Calculated properties

Compound & Space group & Case & Theory & Remark & Result & lab value \\
\hline
BaScAgS2Se & Cmcm & Co substituting for Ag, 1 in 6 & hybrid DFT (HSE06) & doubtful & theoretical largest energy gap near the Fermi level 1.189 eV & - \\
K2LaO6I & Fm-3m, no. 225 & N atom occupying an O lattice site (NO), 16.7% N doping & r²SCAN0 & - & theoretical largest energy gap near the Fermi level 2.014 eV; theoretical electronic gap between occupied and empty levels 0.000 eV; total magnetic moment per cell 1 μ_B; maximum spin magnetic moment on a single atom 0.646 μ_B & - \\
calcite-type FeBO3 & R-3c, no. 167 & Zn atom occupying a Fe lattice site (ZnFe), sublattice concentration 1/8 & hybrid DFT (HSE06) & - & theoretical largest energy gap near the Fermi level 2.943 eV; theoretical electronic gap between occupied and empty levels 0.000 eV; total magnetic moment per cell 4 μ_B; maximum spin magnetic moment on a single atom 4.249 μ_B & - \\
Ba3YSb3 & C2/c & - & HSEsol & - & theoretical largest energy gap near the Fermi level 0.663 eV; theoretical electronic gap between occupied and empty levels 0.663 eV & - \\
MgTiTa2O8 & C2 & neutral Ta vacancy (8-fold site), 48-atom cell & DFT (PBEsol) & - & theoretical largest energy gap near the Fermi level 2.358 eV; theoretical electronic gap between occupied and empty levels 0.110 eV & - \\
SrCaSiO4 & P21/m, no. 11 & - & GW (G₀W₀@r²SCAN) & - & theoretical largest energy gap near the Fermi level 6.908 eV; theoretical electronic gap between occupied and empty levels 6.908 eV & - \\
Ba2LaTaO6 & R-3 & Sc substituting for Ta, 1 in 4 & hybrid DFT (HSE06) & - & theoretical largest energy gap near the Fermi level 4.414 eV; theoretical electronic gap between occupied and empty levels 0.000 eV; total magnetic moment per cell 2 μ_B; maximum spin magnetic moment on a single atom 0.331 μ_B & - \\
W6PCl17 & Imm2 & neutral W vacancy (8-fold site), 24-atom cell & HSE06+D3(BJ) & - & theoretical largest energy gap near the Fermi level 0.706 eV; theoretical electronic gap between occupied and empty levels 0.706 eV; total magnetic moment per cell 0.000 μ_B; maximum spin magnetic moment on a single atom 0.633 μ_B & - \\
CaGeO3 perovskite & Pnma, no. 62 & B atom occupying a Ge lattice site (BGe), sublattice concentration 1/8 & r²SCAN+D3(BJ)-ATM & - & theoretical largest energy gap near the Fermi level 1.413 eV; theoretical electronic gap between occupied and empty levels 1.413 eV & - \\
ordered In0.8Ga0.2As & I-4m2, no. 119 & - & HSE03 & - & theoretical largest energy gap near the Fermi level 0.302 eV; theoretical electronic gap between occupied and empty levels 0.302 eV & In0.8Ga0.2As (alloy, zinc blende, F-43m): band gap 0.51 eV (film, 300 K, photoluminescence) \\
Rb2ZnAsH & P21/m, no. 11 & - & r²SCAN0 & - & theoretical largest energy gap near the Fermi level 3.059 eV; theoretical electronic gap between occupied and empty levels 3.059 eV & - \\
In3AlSb4 & Pm & neutral Al vacancy, 32-atom cell & hybrid DFT (HSE06) & doubtful: the k-mesh, or the interpolation on it, may be too coarse & theoretical largest energy gap near the Fermi level 0.539 eV & - \\